First-principles data

* MgCdCr4Se8 (F-43m, no. 216), no spin: PBE calculated energy band gap 0.46 eV
* β-trisilicon tetranitride, -0.8% biaxial strain in the (10-10) plane: RPBE cell volume per atom 10.7 Å^3/atom; vs measured: unstrained Si3N4 (P63/m): volume 10.40 Å³/atom (295 K, diffraction)
* Cu2CdSiO4 (P-3m1): PBE E_f -0.82 eV/atom
* WSi2 (Fddd): PBEsol (remark: doubtful: it includes the strain energy of another functional's geometry) relative energy vs. the P6422 polymorph 337.6 meV/atom
* Mg3ZnF8 (Imm2, no. 44): PBEsol relative energy vs. Cmmm ordering 0.060 meV/atom
* HfZr2TiO8 (Amm2, no. 38), at 16 GPa: PBE cell volume per atom 10.3 Å^3/atom
* hafnium zirconate (HfZrO4) (P-4m2, no. 115), -1.5% biaxial strain in the (001) plane: LDA strain perpendicular to the (001) plane 0.708 %
* aluminium nitride (AlN): BLYP cell volume per atom 11.0 Å^3/atom; vs measured: volume 10.43 Å³/atom (diffraction)